{"compound": "Y3Cu4Ge4", "space_group": "Immm", "system": "+3% [001] uniaxial strain", "method": "r²SCAN", "longest distance from Cu to its first shell of neighbours [Å]": 2.634, "mean transverse strain [%]": -0.554}
{"compound": "Zr2SnSiO8", "space_group": "Imm2", "method": "SevenNet-0+D3(BJ) (machine-learned potential)", "volume [Å³ per atom]": 11.6}
{"compound": "TiCoCu", "space_group": "I4mm", "system": "(001) plane strained biaxially by +2.4%", "method": "r2SCAN-L", "net magnetic moment [μB per atom]": 0.17}
{"compound": "zinc-blende AlAs", "space_group": "F-43m", "method": "PET-OMat-S (machine-learned potential)", "volume [Å³ per atom]": 23.6, "measured": "volume 22.67 Å³/atom (diffraction)"}
{"compound": "RbNaBa2P2", "space_group": "P-4m2", "method": "PET-OMat-S (machine-learned potential)", "volume [Å³ per atom]": 36.6}
{"compound": "Ti6AlSn", "space_group": "Pmm2", "method": "PET-OMAD-S (machine-learned potential)", "shear modulus (Hill average) [GPa]": 44.49, "Young's modulus (Hill average) [GPa]": 117.9, "Poisson's ratio (Hill average)": 0.326, "longitudinal speed of sound in a polycrystal [km/s]": 5.673, "transverse speed of sound in a polycrystal [km/s]": 2.885, "elastic Debye temperature [K]": 375.7}
{"compound": "Cd2Zn3Te2O3", "space_group": "P1", "system": "in the unit cell of Mg2Zn3Te2O3", "method": "DD-r2SCANH", "calculated band gap [eV]": 1.12}
{"compound": "Co6Ru", "space_group": "C2/m", "method": "r²SCAN", "formation energy [eV per atom]": 0.06}
{"compound": "Mn8O", "space_group": "Fm-3m", "method": "PBEsol", "remark": "doubtful", "elastic constant C44 [GPa]": 170.5, "largest spin moment on one atom [μB]": 2.040, "Poisson's ratio (Hill average)": 0.244, "longitudinal speed of sound in a polycrystal [km/s]": 7.106, "transverse speed of sound in a polycrystal [km/s]": 4.134, "elastic Debye temperature [K]": 631.3}
{"compound": "Co7SnAl4", "space_group": "P-3m1", "method": "SevenNet-l3i5 (machine-learned potential)", "formation energy [eV per atom]": -0.28}
{"compound": "Cu3CdSn2O6", "space_group": "P4mm", "method": "vdW-DF-cx", "remark": "doubtful: it includes the strain energy of another functional's geometry", "formation energy [eV per atom]": -0.95}
{"compound": "Na2YSbTe4", "space_group": "P2/m", "method": "PBEsol", "transverse speed of sound in a polycrystal [km/s]": 1.878, "elastic Debye temperature [K]": 198.1}